Computed values

## ZrMoSi₄ (P2, no. 3)
r²SCAN results
cell parameter a: 4.817 Å
unit cell dimension b: 6.624 Å
unit-cell parameter c: 8.380 Å
ρ: 5.581 g/cm3
average nearest-neighbor distance: 2.565 Å
lattice parameter β (conventional cell): 90.82 deg

## Bi₄Sb₂Te₅Se (P3m1, no. 156), +1% biaxial strain in the (0001) plane
PBE+D3(BJ) results
cell parameter a: 4.391 Å
unit-cell parameter c: 23.23 Å
ρ: 7.693 g/cm3
average nearest-neighbor distance: 3.062 Å
shortest Bi–neighbor distance in the first coordination shell: 3.000 Å
maximum first-shell bond length around bismuth: 3.256 Å

## Ga4Sb3As (P3m1)
GGA-PBE results
cell parameter a: 4.303 Å
unit-cell parameter c: 14.18 Å
ρ: 5.252 g/cm3
average nearest-neighbor distance: 2.612 Å

## CdSnSSe (Amm2, no. 38), at 6 GPa
r²SCAN results
cell parameter a: 3.993 Å
unit cell dimension b: 3.847 Å
unit-cell parameter c: 11.41 Å
ρ: 6.483 g/cm3
average nearest-neighbor distance: 2.683 Å
mean distance d_avg of the 5 nearest atoms from the Cd site: 2.738 Å

## CrAsP₃ (C2/c, no. 15)
GGA-PBE results
cell parameter a: 5.303 Å
unit cell dimension b: 10.92 Å
unit-cell parameter c: 11.07 Å
lattice parameter β (conventional cell): 96.70 deg

## Al₃B₅N₈ (Pm, no. 6), at 2 GPa
PBE+D3(BJ) results
cell parameter a: 4.731 Å
unit cell dimension b: 2.661 Å
unit-cell parameter c: 11.73 Å
ρ: 2.779 g/cm3
average nearest-neighbor distance: 1.525 Å
shortest N–neighbor distance in the first coordination shell: 1.379 Å

## Tm₂NiAl₆Si₄ (R3̄m, no. 166)
GGA-PBE results
cell parameter a: 4.100 Å
unit-cell parameter c: 50.02 Å

## Tb₃Fe₆In₂ (Im3̄m, no. 229)
GGA-PBE results
cell parameter a: 9.260 Å

## MgZnSiO₄ (Imma, no. 74)
r²SCAN results
cell parameter a: 5.694 Å
unit cell dimension b: 5.774 Å
unit-cell parameter c: 8.100 Å
ρ: 4.533 g/cm3
average nearest-neighbor distance: 1.781 Å
shortest Mg–neighbor distance in the first coordination shell: 2.069 Å

## TiTaC (Imma, no. 74), +2.25% biaxial strain in the (001) plane
GGA-PBEsol results
cell parameter a: 6.275 Å
unit cell dimension b: 6.316 Å
unit-cell parameter c: 8.023 Å
ρ: 10.06 g/cm3
average nearest-neighbor distance: 2.099 Å
shortest Ti–neighbor distance in the first coordination shell: 2.096 Å

## Ca2Mg2HfScGe4 (Amm2)
GGA-PBEsol results
cell parameter a: 4.096 Å
unit cell dimension b: 10.25 Å
unit-cell parameter c: 9.793 Å
ρ: 5.192 g/cm3
average nearest-neighbor distance: 2.713 Å
shortest Ge–neighbor distance in the first coordination shell: 2.448 Å

## ZnGeN₂ (P6̄m2, no. 187), at 1 GPa
PBE+D3(BJ) results
cell parameter a: 3.295 Å
ρ: 5.534 g/cm3
average nearest-neighbor distance: 1.902 Å
shortest Ge–neighbor distance in the first coordination shell: 1.902 Å
maximum first-shell bond length around germanium: 1.902 Å
relative change in volume ΔV/V0: -1.772 %

## CoCu₃ (C2/m, no. 12)
GGA-PBEsol results
cell parameter a: 8.323 Å
unit cell dimension b: 2.456 Å
unit-cell parameter c: 4.393 Å
ρ: 9.345 g/cm3
average nearest-neighbor distance: 2.456 Å
lattice parameter β (conventional cell): 98.99 deg

## FeOF (Pmn21)
r²SCAN results
cell parameter a: 3.014 Å
unit cell dimension b: 4.629 Å
unit-cell parameter c: 4.672 Å
ρ: 4.629 g/cm3
average nearest-neighbor distance: 1.935 Å
shortest O–neighbor distance in the first coordination shell: 1.852 Å
experiment: FeOF (rutile, P42/mnm): density 4.53 g/cm³ (directly observed density)

## hcp Cu (P6₃/mmc, no. 194)
GGA-PBEsol results
cell parameter a: 2.523 Å
unit-cell parameter c: 4.121 Å
ρ: 9.286 g/cm3
average nearest-neighbor distance: 2.523 Å
shortest Cu–neighbor distance in the first coordination shell: 2.523 Å
maximum first-shell bond length around copper: 2.524 Å
experiment: Cu (fcc, Fm-3m): density 8.933 g/cm³ (293 K, X-ray)

## β-Y2Si2O7 (C2/m), -1.5% biaxial strain in the (001) plane
GGA-PBEsol results
cell parameter a: 6.755 Å
unit cell dimension b: 8.831 Å
unit-cell parameter c: 4.812 Å
ρ: 4.083 g/cm3
average nearest-neighbor distance: 1.740 Å
shortest Si–neighbor distance in the first coordination shell: 1.628 Å
experiment: Y2Si2O7 (C2/m): a = 6.873, b = 8.97, c = 4.718 Å (298 K, on the paper's own axes); unstrained Y2Si2O7 (β, C2/m): density 4.02 g/cm³ (theoretical (X-ray) density)

## SnGe₂SiO₈ (Imm2, no. 44), +3% biaxial strain in the (100) plane
GGA-PBEsol results
cell parameter a: 6.192 Å
unit cell dimension b: 6.562 Å
unit-cell parameter c: 6.030 Å
ρ: 5.694 g/cm3
average nearest-neighbor distance: 1.872 Å
shortest Si–neighbor distance in the first coordination shell: 1.828 Å

## MgCeRu₂O₆ (R32, no. 155), at 2 GPa
GGA-PBEsol results
cell parameter a: 5.485 Å
unit-cell parameter c: 12.48 Å
ρ: 7.086 g/cm3
average nearest-neighbor distance: 2.017 Å
mean distance d_avg of the 3 nearest atoms from the Mg site: 2.021 Å

## LiMg₁₄BiO₁₆ (P4/mmm, no. 123)
GGA-PBEsol results
cell parameter a: 8.583 Å
unit-cell parameter c: 4.316 Å
ρ: 4.241 g/cm3
average nearest-neighbor distance: 2.054 Å
shortest Li–neighbor distance in the first coordination shell: 2.158 Å
maximum first-shell bond length around lithium: 2.196 Å

## RuCoAl (Cmcm, no. 63), +2% biaxial strain in the (001) plane
GGA-PBEsol results
cell parameter a: 4.261 Å
unit cell dimension b: 8.639 Å
unit-cell parameter c: 4.187 Å
ρ: 8.058 g/cm3
average nearest-neighbor distance: 2.438 Å
shortest Ru–neighbor distance in the first coordination shell: 2.461 Å

## Ca₂WN₂ (C2/m, no. 12), +3% biaxial strain in the (100) plane
GGA-PBE results
cell parameter a: 11.07 Å
unit cell dimension b: 5.323 Å
unit-cell parameter c: 6.809 Å
ρ: 5.494 g/cm3
average nearest-neighbor distance: 2.134 Å
shortest Ca–neighbor distance in the first coordination shell: 2.410 Å

## FeCoB₂ (P2₁/m, no. 11)
GGA-PBEsol results
cell parameter a: 3.899 Å
unit cell dimension b: 3.034 Å
unit-cell parameter c: 5.511 Å
ρ: 7.415 g/cm3
average nearest-neighbor distance: 1.969 Å
lattice parameter β (conventional cell): 110.4 deg

## In5AlN3As3 (Cm)
GGA-PBE results
cell parameter a: 14.75 Å
unit cell dimension b: 3.914 Å
unit-cell parameter c: 8.900 Å
ρ: 5.802 g/cm3
average nearest-neighbor distance: 2.231 Å
lattice parameter β (conventional cell): 104.7 deg

## rutile MoO₂ (P4₂/mnm, no. 136), at 5 GPa
GGA-PBE results
cell parameter a: 4.626 Å
unit-cell parameter c: 3.181 Å
ρ: 6.241 g/cm3
average nearest-neighbor distance: 1.994 Å
mean distance d_avg of the 6 nearest atoms from the Mo site: 2.025 Å
experiment: MoO2 (P21/c) at ambient pressure: density 6470 kg/m³ (298 K); MoO2 (P42/mnm) at ambient pressure: a = 4.847, c = 2.814 Å (diffraction)